Crystal & Symmetry & Case & Functional & Result & experiment \\
\hline
LaAlF6 & Fm-3m & - & DFT (PBEsol) & shear modulus (Hill average) 32.89 GPa; Young's modulus (Hill average) 87.56 GPa; elastic constant C11 214.8 GPa; elastic constant C12 22.25 GPa; elastic constant C44 12.80 GPa; Poisson's ratio (Hill average) 0.331 & - \\
VGe2 & I4/mmm & - & hybrid DFT (HSE06) & lowest optical phonon at the zone centre (negative if imaginary) 169.5 cm⁻¹ & - \\
MnP-type NiSi & Pnma & -2% uniaxial strain along [100] & r2SCAN+rVV10 & volume 11.7 Å³/atom & unstrained NiSi (Pnma): volume 12.15 Å³/atom (diffraction) \\
CdBe3STe3 & R3m & - & PET-MAD-S 1.6 (machine-learned potential) & shear modulus (Hill average) 30.42 GPa; Young's modulus (Hill average) 77.38 GPa; elastic constant C11 99.09 GPa; elastic constant C12 31.02 GPa; elastic constant C13 34.89 GPa; elastic constant C33 109.8 GPa & - \\
tetragonal AlAs & P4$_{2}$/mnm & under uniaxial strain of -1.2% in the [110] direction & optPBE-vdW & energy relative to the unstrained cell 0.781 meV/atom; uniaxial stress, positive in tension -0.813 GPa & - \\
MgZn3O4 & P-43m & -4.5% uniaxial strain along [001], other dimensions held & DFT (r2SCAN) & energy relative to the unstrained cell 13.38 meV/atom; uniaxial stress, positive in tension -7.934 GPa & - \\
cubic Zn$_{4}$OS$_{3}$ & P$\bar{4}$3m & - & MS2 & calculated band gap 1.28 eV & - \\
Cu5Sn2 & P4/mmm & - & DFT (PBEsol) & formation energy 0.09 eV/atom & - \\